compound, space group, system, functional, remark, electron affinity [eV], experiment
(10-10) gallium nitride surface, -, 5.5 Å thick film, LDA, -, 4.0, "electron affinity = 4.06 eV ((10-10) face, scanning tunnelling spectroscopy in vacuum)"
CdI2-type MgI2, P-3m1, "sheet, 1 layer", HSE06@PBE, -, 2.4, -
H2CdO2, P-3m1, "sheet, 3 layers", HSE06@PBE, -, 2.1, -
(010) iron arsenic sulfide surface, "P2₁/c, no. 14", 5.6 Å thick film, r²SCAN+rVV10, doubtful, 4.8, -
(010) silica surface, "Pna2₁, no. 33", 7.1 Å thick film, PW91, -, 4.5, "SiO2 (amorphous): electron affinity = 0.9 eV (300 K, approximate)"
(11-20) Cd₃ZnSe₄ surface, "P3m1, no. 156", 4.2 Å thick film, LDA, -, 3.8, -
(11-20) GaAlP₂ surface, "P3m1, no. 156", 7.8 Å thick film, LDA, -, 4.2, -
(110) carbon surface, "Fd-3m, no. 227", "hydrogen-terminated film, 3.8 Å thick", PBE+D3(BJ), -, 1.1, -